First-principles data

r²SCAN+rVV10 run on CuFeSi2N4 in Pc, (010) slab finished: valence band maximum below the vacuum level = 4.85 eV
r²SCAN+U+rVV10 run on NaMnVO4 in Pnma, (110) slab finished: valence band maximum below the vacuum level = 5.58 eV
r2SCAN meta-GGA run on V2O5 in Imm2, (010) surface finished: valence band maximum below the vacuum level = 8.45 eV
r2SCAN meta-GGA run on Ba5Ti2Re2O13 in Cmcm, (010) slab finished: valence band maximum below the vacuum level = 1.03 eV
r2SCAN meta-GGA run on TiO2 in I-42d, (101) slab finished: valence band maximum below the vacuum level = 7.23 eV [experiment: TiO2 (I41/amd): ionisation energy = 8.07 eV ((101) face, photoelectron spectroscopy)]
r2SCAN meta-GGA run on AlSiAsTe in F-43m, (100) slab finished: valence band maximum below the vacuum level = 5.22 eV
r²SCAN+U run on Na2Ni3Cl8 in R-3m, (20-25) slab finished: valence band maximum below the vacuum level = 6.21 eV
r2SCAN meta-GGA run on NaSrI3 in R-3, (0001) slab finished: valence band maximum below the vacuum level = 7.35 eV
r2SCAN meta-GGA run on TaO2 in Fm-3m, (210) slab finished: valence band maximum below the vacuum level = 4.11 eV
r2SCAN meta-GGA run on BeB4O6(OH)2 in P21, (100) surface finished: valence band maximum below the vacuum level = 8.72 eV
r2SCAN meta-GGA run on NaSrAs in P4/nmm, (001) slab finished: valence band maximum below the vacuum level = 2.41 eV
r2SCAN meta-GGA run on orthorhombic LaYO3, (100) slab finished: valence band maximum below the vacuum level = 5.38 eV